Simulation summary

Experiment gives unstrained GaS (P63/mmc) a smallest direct gap of 2.79 eV (powder, diffuse reflectance). According to HSE06@PBE, hexagonal GaS (uniaxially strained by +1.5% along [1-100]) has a calculated smallest valence-to-conduction band gap at the same k-point of 2.401 eV.
At the HSE06@PBE level, LiAlSn$_{2}$O$_{6}$ (R3) (+2.4% (0001) biaxial strain, out-of-plane dimension fixed) shows a calculated smallest valence-to-conduction band gap at the same k-point of 3.925 eV.
According to HSE06 hybrid DFT, Cu$_{2}$InGaO$_{4}$ (P-3m1) (uniaxially strained by -2.4% along [1-100]) has a calculated smallest valence-to-conduction band gap at the same k-point of 3.012 eV.
At the DFT (PBE) level, InGaAl5As7 (Cm) (+1% uniaxial strain along [010]) shows a calculated smallest valence-to-conduction band gap at the same k-point of 1.065 eV.
At the PBEsol+D3(BJ) level, Zn$_{2}$Al$_{2}$O$_{5}$ (P6$_{3}$/mmc) (at 4 GPa) shows a calculated smallest valence-to-conduction band gap at the same k-point of 2.364 eV.
Experiment gives InGaS3 (P61) a band gap of 2.73 eV (imaging spectroscopic ellipsometry). According to HSE06@PBE, InGaS$_{3}$ (C2/m) has a calculated smallest valence-to-conduction band gap at the same k-point of 1.082 eV.
At the HSE06@PBE level, ordered Sn$_{0.25}$Si$_{0.75}$ (P3) (at the lattice parameters of GeSi$_{3}$) shows a calculated smallest valence-to-conduction band gap at the same k-point of 1.097 eV.
At the LAK level, HgZnSSe (R3m) ((0001) biaxial strain, ε = +3%) shows a calculated smallest valence-to-conduction band gap at the same k-point of 0.401 eV.
At the DFT (PBEsol) level, Ca5CdO6 (Cm) (+1.5% uniaxial strain along [100]) shows a calculated smallest valence-to-conduction band gap at the same k-point of 2.404 eV.
At the DFT (PBE) level, Ca$_{2}$SnTiO$_{6}$ (Amm2) shows a calculated smallest valence-to-conduction band gap at the same k-point of 3.253 eV.
At the PBE0 level, LaScAl$_{2}$O$_{6}$ (P4/mmm) (at 15 GPa) shows a calculated smallest valence-to-conduction band gap at the same k-point of 4.920 eV.
As measured, MgSiN2 (Pna21) has a smallest direct gap of 6.35 eV (film, optical transmittance). According to HSE06 hybrid DFT, MgSiN2 (P3m1) (on the lattice of MgGeN2) has a calculated smallest valence-to-conduction band gap at the same k-point of 2.265 eV.
According to DFT (PBEsol), MgZnSi$_{2}$N$_{4}$ (P2$_{1}$) ((001) biaxial strain, ε = -0.75%) has a calculated smallest valence-to-conduction band gap at the same k-point of 4.054 eV.
At the HSE06@PBE level, ordered Mg$_{0.125}$Zn$_{0.875}$Te (Pm) shows a calculated smallest valence-to-conduction band gap at the same k-point of 2.225 eV.
At the HSE06 hybrid DFT level, Rb2PdC2 (P-3m1) (on the lattice of K2PdC2) shows a calculated smallest valence-to-conduction band gap at the same k-point of 2.605 eV.
Experimentally, unstrained CsBr (Pm-3m) has a band gap of 7.3 eV. At the GW (G0W0 from PBE) level, CsBr (Pm-3m) (at the lattice parameters of CsCl) shows a calculated smallest valence-to-conduction band gap at the same k-point of 6.692 eV.
According to DFT (PBE), a two-dimensional (2D) nanosheet of ordered As$_{2}$Se$_{1.5}$S$_{1.5}$ (uniaxial ε = +2% along the shortest lattice translation) has a calculated smallest valence-to-conduction band gap at the same k-point of 1.969 eV.
At the DFT-LDA level, Pb$_{2}$ZrTiO$_{6}$ (I4mm) (uniaxially strained by +2% along [100]) shows a calculated smallest valence-to-conduction band gap at the same k-point of 2.419 eV.
According to TPSS, BiVO4 (Cmmm) (on the lattice of BiNbO4) has a calculated smallest valence-to-conduction band gap at the same k-point of 0.310 eV.
According to DFT (PBE), ZnSnPSb (I2$_{1}$2$_{1}$2$_{1}$) (at the lattice parameters of ZnSnPAs) (remark: doubtful: the gap is so narrow that the bands may be crossed or inverted) has a calculated smallest valence-to-conduction band gap at the same k-point of 0.107 eV.
According to DFT-LDA, AgNO$_{3}$ (R-3c) has a calculated smallest valence-to-conduction band gap at the same k-point of 1.722 eV.
At the DFT-LDA level, InGa2AlSe4 (P3m1) shows a calculated smallest valence-to-conduction band gap at the same k-point of 0.669 eV.
According to HSE06 hybrid DFT, ordered InP$_{0.6}$Sb$_{0.4}$ (I-4m2) has a calculated smallest valence-to-conduction band gap at the same k-point of 0.545 eV.
At the DFT (PBE) level, CuTa$_{3}$O$_{8}$ (Pmmn) (at the lattice parameters of NaTa$_{3}$O$_{8}$) shows a calculated smallest valence-to-conduction band gap at the same k-point of 0.487 eV.
At the SCAN level, HfS2 (P42/nmc) shows a calculated smallest valence-to-conduction band gap at the same k-point of 1.035 eV.
At the PW91 level, InAlPAs (Pmm2) shows a calculated smallest valence-to-conduction band gap at the same k-point of 0.882 eV.
According to HSE06@PBE, smithsonite (ZnCO3) (R-3c) (-1.2% uniaxial strain along [0001]) has a calculated smallest valence-to-conduction band gap at the same k-point of 6.887 eV.
According to HSEsol, YSc$_{3}$AlN$_{5}$ (R3m) has a calculated smallest valence-to-conduction band gap at the same k-point of 2.121 eV.
Experiment gives unstrained MgSiP2 (chalcopyrite, I-42d) a band gap of 2.34 eV (UV-vis-NIR transmittance). According to HSE06@PBE, chalcopyrite MgSiP$_{2}$ (+3% (001) biaxial strain, out-of-plane dimension fixed) has a calculated smallest valence-to-conduction band gap at the same k-point of 2.030 eV.
At the DFT-LDA level, MgPbSe$_{2}$ (P3m1) shows a calculated smallest valence-to-conduction band gap at the same k-point of 1.347 eV.
Experimentally, unstrained GeO2 (rutile, P42/mnm) has a band gap of 4.6 eV. According to rSCAN, tetragonal GeO$_{2}$ (uniaxially strained by -3.6% along [001]) has a calculated smallest valence-to-conduction band gap at the same k-point of 2.882 eV.
In experiments on GaP0.5As0.5 (alloy, F-43m), the smallest direct gap is 2.04 eV (polycrystal, 1e+17 carriers per cm³, 300 K, electroreflectance). According to DFT-LDA, ordered GaP$_{0.5}$As$_{0.5}$ (Pmn2$_{1}$) ((001) biaxial strain, ε = +2%) has a calculated smallest valence-to-conduction band gap at the same k-point of 0.765 eV.